According to DFT (r2SCAN), Ge3S2Se3Sn2 (R3m) has a volume of 25 Å³/atom.
According to DFT-PBEsol, BrCl5K2Te (I4mm) (uniaxial strain ε = +2.4% along [100]) has a volume of 29 Å³/atom.
At the r2SCAN+rVV10 level, Br2Pb2Se (R-3m) (uniaxial strain ε = -1.2% along [1-100]) shows a volume of 33 Å³/atom.
At the DFT-PBEsol level, BaCaPb (Pnma) (at p = 2 GPa) shows a volume of 35 Å³/atom.
At the rVV10 level, C3H5N3O8 (Cmc21) (-1.5% biaxial strain in the (001) plane) shows a volume of 10 Å³/atom. Experiment gives unstrained C3H5N3O8 (Cmc21) a volume of 10.48 Å³/atom (293 K, diffraction).
According to DFT-PBEsol, Ag7Pt (Fm-3m) has a volume of 16 Å³/atom.
At the DFT (r2SCAN) level, AlCr8 (I4/mmm) shows a volume of 12 Å³/atom.
According to DFT-PBEsol, Fe2Ge2Np (I4/mmm) (remark: doubtful) has a volume of 15 Å³/atom.
At the DFT (LDA) level, potassium peroxide (Cmce) (uniaxial strain ε = +0.75% along [100]) shows a volume of 17 Å³/atom. Measurements on unstrained KO (Cmce) find a volume of 19.10 Å³/atom (diffraction).
At the DFT (r2SCAN) level, Nb2MoO8 (Cmm2) (-1.2% uniaxial strain along [010]) shows a volume of 14 Å³/atom.
At the DFT (r2SCAN) level, PbCd2ZnSe4 (P1) (Cm order with 46% unlike pairs) shows a volume of 29 Å³/atom.
At the MACE-MPA-0 (machine-learned potential) level, Br2HIn (I4/mcm) shows a volume of 29 Å³/atom.
According to DFT (LDA), AsCdI (P21/m) (ε_biax = -1.5% in the (001) plane) has a volume of 31 Å³/atom.
At the rev-vdW-DF2 level, Ti2TaMoS8 (Pmm2) shows a volume of 19 Å³/atom.
According to DFT (r2SCAN), As4B2In3N (Imm2) has a volume of 20 Å³/atom.
At the DFT (r2SCAN) level, ZnInAsSe (R3m) shows a volume of 26 Å³/atom.
According to DFT (r2SCAN), GaRh6Ti (P4/mmm) has a volume of 14 Å³/atom.
According to r2SCAN+D3(BJ)-ATM, CSe4Y5 (I4/m) has a volume of 22 Å³/atom.
According to SevenNet-0 (machine-learned potential), Al3Co3MoW (Pmm2) has a volume of 13 Å³/atom.
At the SevenNet-0 (machine-learned potential) level, BaCuMnTe3 (P21/m) shows a volume of 30 Å³/atom.
According to MACE-MPA-0 (machine-learned potential), As4BeMgSi2 (I-4) (ε_biax = -2% in the (001) plane) has a volume of 21 Å³/atom.
At the rev-vdW-DF2 level, MoTe8VW2 (P3m1) (ε_biax = -1.5% in the (0001) plane) shows a volume of 25 Å³/atom.
At the hybrid DFT (HSE06) level, neptunium tribromide (P63/m) (ε_biax = +2.4% in the (0001) plane) shows a volume of 31 Å³/atom. When unstrained NpBr3 (P63/m) is measured, the volume is 29.73 Å³/atom (diffraction).
According to DFT-PBEsol, LaN4Sm3 (Pm-3m) (uniaxial strain ε = -3.6% along [110]) has a volume of 16 Å³/atom.